First-principles data

ZrHfPb2O6 (P4/mmm), lattice parameters set to Ba2HfZrO6 values by WC => calculated band gap 2.22 eV
SnSi7 (Cm) by r²SCAN => calculated band gap 0.34 eV
Zn2Al2S5 (P-3m1) by HSE => calculated band gap 1.29 eV
zinc-blende BeSe (F-43m) by GW (G₀W₀@PBE) => calculated band gap 3.77 eV [lab value: band gap = 4.2 eV]
Pd3Nb2Se8 (Pbam), at 1.5 GPa by HSE06@PBE => calculated band gap 0.86 eV
BiSbSeTe2 (R3m) by GW (G₀W₀@PBE) (remark: doubtful: the gap is so narrow that the bands may be crossed or inverted) => calculated band gap 0.12 eV
AlGaInN3 (Cc), +1.6% [010] uniaxial strain, lateral dimensions fixed by GGA-PBEsol => calculated band gap 1.40 eV
CaFCl (P6_3/mmc) by HSE06@PBE => calculated band gap 7.17 eV
rutile ZnF2 (P4_2/mnm) by HSE => calculated band gap 5.92 eV [lab value: band gap = 7.0 eV]
GeSi4C4Sn (P3m1), 2 GPa by GFN1-xTB (tight binding) => calculated band gap 0.00 eV
Ni4Cu5Sn3 (P3m1) by PW91 => calculated band gap 0.00 eV
double perovskite Ba2ScTaO6 (Fm-3m), P4/mmm order with 100% unlike pairs by HSEsol => calculated band gap 4.58 eV [lab value: Ba2ScTaO6 (Fm-3m): band gap = 4.66 eV (powder, diffuse reflectance)]
In2PAs (P-4m2) by B3LYP => calculated band gap 1.08 eV
PbSb2O6-type SrSb2O6 by HSE06@PBE => calculated band gap 4.70 eV [lab value: band gap = 5.0 eV (powder, optical)]
SnRbCsI6 (F-43m), (111) plane strained biaxially by +1.5% by GGA-PBEsol => calculated band gap 0.00 eV
PtSe2, 2D form, uniaxial strain εyy = -1.2%, y in-plane and ⊥ shortest lattice vector by GLLB-SC (remark: doubtful: the k-points may have missed a band edge, or a crossing of bands) => calculated band gap 1.88 eV
VCoSe4 (Cmmm), 10 GPa by BLYP => calculated band gap 0.00 eV
Ti3Zn (Pmm2), -1.5% biaxial strain in the (001) plane by LDA (VWN) => calculated band gap 0.00 eV
In4AuCo7 (P2/m) by GGA-PBEsol => calculated band gap 0.00 eV
TiZrS2Se2 (P3m1), (0001) plane strained biaxially by -1% by optB88-vdW => calculated band gap 0.00 eV
SnBaO2S (P4/mmm), 5 GPa by GGA-PBE => calculated band gap 0.00 eV
AlPN2 (Amm2), lattice parameters set to AlBN2 values by PBE+D4 => calculated band gap 0.00 eV
GeTiO4 (F-43m) by HSE => calculated band gap 6.13 eV
La3BePS4 (P-43m), (001) plane strained biaxially by -2% by GGA-PBEsol => calculated band gap 1.30 eV
1T-TiTe2 (P-3m1) by HSEsol => calculated band gap 0.00 eV [lab value: band gap = 0 eV (metallic, no gap)]
IrGe (Pnma), (001) plane strained biaxially by -0.5% by TPSS => calculated band gap 0.00 eV [lab value: unstrained IrGe (Pnma): band gap = 0 eV (a metal, no gap)]
rock-salt MgSe (Fm-3m), -0.75% uniaxial strain along [110] by GW (G₀W₀@PBE) => calculated band gap 2.80 eV [lab value: unstrained MgSe (zincblende, F-43m): band gap = 4.0 eV]
NbTaK2O6 (P4/mmm) by HSE06@PBE => calculated band gap 3.41 eV [lab value: KTa0.5Nb0.5O3 (alloy): band gap = 3.6 eV]
Rb2PdC2 (P-3m1) by HSE => calculated band gap 2.37 eV [lab value: optical gap = 2.77 eV (at the absorption edge's inflection point, at an unstated temperature, by diffuse reflectance, on a powder)]
FeRuBi2O6 (R3) by HSE03 (remark: doubtful: the run may have ended in a false, metastable or unconverged electronic or spin state) => calculated band gap 0.00 eV
zinc-blende CdS (F-43m) by PBE+D3 => calculated band gap 1.11 eV [lab value: band gap = 2.42 eV (sphalerite, 298 K)]
VBiSe4 (Cm), 0.5 GPa by r²SCAN+rVV10 => calculated band gap 0.00 eV